DFT results

tetragonal In2 N1 O1 Sc4 Zr2 (space group I4/mmm) by vdW-DF2 => formation energy -1.2 eV per atom
antiperovskite Ca₃SnO, (111) in-plane biaxial strain of +0.75% by DFT (PBEsol) => volume 22 Å³ per atom [experiment: unstrained Ca3SnO (Pm-3m): volume 22.59 Å³/atom (diffraction)]